Crystal & Space group & Case & Functional & Result & experimental value \\
\hline
Ta$_{5}$W$_{2}$C$_{7}$ & R-3m & - & GGA-PBE & elastic stiffness c33 558.6 GPa; elastic stiffness c44 216.2 GPa; Poisson's ratio ν$_{H}$ in the Hill approximation 0.255; v$_{L}$ (polycrystal) 6.378 km/s; polycrystalline transverse sound velocity 3.659 km/s; Debye temperature (elastic) 544.1 K & - \\
Y$_{2}$C$_{2}$IBr & - & 2D sheet, uniaxial ε = +1% along the shortest lattice translation & GGA-PBE & lattice constant a 3.884 Å; b-axis lattice constant 7.159 Å; average nearest-neighbour interatomic distance 2.221 Å; out-of-plane distance between the outermost atoms 6.785 Å; d$_{min}$(Br–first shell) 2.905 Å; d$_{max}$ from Br to its first coordination shell 3.090 Å & - \\
MnCo$_{6}$Pt & P4/mmm & under biaxial strain of -0.75% in the (100) plane & GGA-PBEsol & theoretical energy gap 0.00 eV & - \\
AgAuHgSiTe$_{4}$ & I-4 & - & PET-OMAD-S (machine-learned potential) & V/N 30.6 Å³ per atom & - \\
calcite-type chromium borate & - & - & MACE-MPA-0 (machine-learned potential) & lowest q = 0 optical phonon frequency ν$_{opt}$ (minus sign if imaginary) 251.2 cm^-1 & - \\
TaSbO$_{5}$ & Cmcm & - & GGA-PBE & V/N 18.6 Å³ per atom & - \\
MgBi$_{2}$O$_{5}$ & Cmcm & - & MACE-MPA-0 (machine-learned potential) & V/N 16.2 Å³ per atom & - \\
LiMoPO$_{5}$ & Pnma & under biaxial strain of -0.5% in the (100) plane & DFT-LDA & average DOS within approximately ±0.4 eV of the Fermi level 0.270 states/eV per atom; spin polarization near the Fermi level 11.91 %; highest spin moment of any atom 0.767 μB; strain energy 0.533 meV per atom; average in-plane stress (tensile positive) -1.658 GPa & - \\
Sb$_{2}$TaNbS$_{8}$ & - & 2D sheet, strained +1% along both in-plane axes & r²SCAN & vacuum work function 5.62 eV & - \\
WNbO$_{4}$ & Cmmm & under biaxial strain of +3% in the (001) plane & PET-MAD-S 1.6 (machine-learned potential) & strain energy 35.31 meV per atom; average in-plane stress (tensile positive) 15.85 GPa & - \\
scandium tantalate & I-4m2 & ε_[100] = -1.5%, uniaxial & GLLB-SC & reciprocal of the direction-averaged inverse hole effective mass 2.404 mₑ & - \\
2H-aluminum nitride & - & - & GGA-PBEsol & G$_{VRH}$ 119.3 GPa; Hill Young's modulus E$_{H}$ 298.9 GPa; energy relative to zinc blende -21.70 meV per atom; Poisson's ratio ν$_{H}$ in the Hill approximation 0.253; empirically estimated Vickers hardness 18.01 GPa & shear modulus = 130 GPa (polycrystal, ultrasonic), Young's modulus = 350 GPa (hexagonal, ceramic), Poisson's ratio = 0.234 (polycrystal, ultrasonic), Vickers hardness = 1230 kgf/mm² (wurtzite) \\